DFT results

| Compound | Symmetry | System | Method | Volume [Å³ per atom] | experimental value |
|---|---|---|---|---|---|
| SnHg4Se4Te | I-4m2 | - | HISS | 31.7 | - |
| MgPd2In3 | P6/mmm, hexagonal | - | HSEsol | 20.6 | - |
| scheelite ScVO4 | - | (001) plane strained biaxially by -1.5% | r2SCAN+D3(BJ) | 10.1 | unstrained ScVO4 (I41/amd): volume 11.72 Å³/atom (diffraction) |
| Pt6InAl | P4/mmm, tetragonal | - | SevenNet-0 (machine-learned potential) | 15.9 | - |
| MgYZr2C | P4/mmm, tetragonal | - | r2SCAN | 21.0 | - |
| Fe4AlGa3Ge4 | I4mm, tetragonal | - | r2SCAN | 14.1 | - |
| spinel Ge2SiN4 | - | (111) plane strained biaxially by +2% | PET-OMat-S (machine-learned potential) | 9.9 | - |
| InGa3AsSb3 | R3m, rhombohedral | - | PET-OMAD-S (machine-learned potential) | 28.5 | - |
| Ge2Si5C | Cmm2, orthorhombic | - | r2SCAN | 18.0 | - |
| Mg2SnSiN4 | I-42m, tetragonal | under 5 GPa | r2SCAN-L | 11.7 | - |
| LaCuAl3 | I4mm, tetragonal | - | HSE06 | 19.7 | - |
| WVGe2Si2 | Cm | - | SevenNet-0 (machine-learned potential) | 14.2 | - |
| ZnIn2SSe3 | P1, triclinic | - | HSE06 | 27.0 | - |
| AlIrF6 | R-3, rhombohedral | - | LDA | 10.5 | - |
| LiLaTe2 | P-3m1 | - | PET-OMat-S (machine-learned potential) | 32.0 | - |
| NbO | R-3m | - | LDA+SOC | 10.4 | NbO (Pm-3m): volume 12.44 Å³/atom (diffraction) |